First-principles data

[DFT-r2SCAN] Al₆Ni₉Si₁₀ (space group R3m, #160), V_{Ni} (q = 0) center: change of the net moment by a vacancy = 0.00 μB
[DFT-HSE06] thortveitite (Sc2Si2O7) (space group C2/m): volume = 11.5 Å³ per atom [experiment: volume = 11.47 Å³/atom (diffraction)]